MnRh$_{3}$S$_{6}$ (space group P2$_{1}$) by r2SCAN+rVV10 => V/N 15.9 A^3/atom
Mn(BF$_{4}$)F (space group Cmc2$_{1}$) by r2SCAN+U => V/N 14.9 A^3/atom
MnVI$_{6}$ (space group Fdd2) by r2SCAN+rVV10 => V/N 34.7 A^3/atom
vacancy-ordered double perovskite rubidium hexachloropalladate by DFT (PBE) => V/N 29.5 A^3/atom [expt.: volume = 27.69 Å³/atom (diffraction)]
Rb$_{5}$NaC$_{36}$F$_{6}$ (space group Pm), non-spin-polarized by r2SCAN+rVV10 => V/N 12.0 A^3/atom
rock-salt silver bromide by HSEsol => V/N 23.3 A^3/atom [expt.: volume = 24.07 Å³/atom (diffraction)]
ordered Rb$_{0.5}$Li$_{0.5}$PS$_{3}$ (space group C2) by DFT (r2SCAN) => V/N 27.3 A^3/atom
LaPtTe (space group Pnma) by DFT (PBE) => V/N 29.2 A^3/atom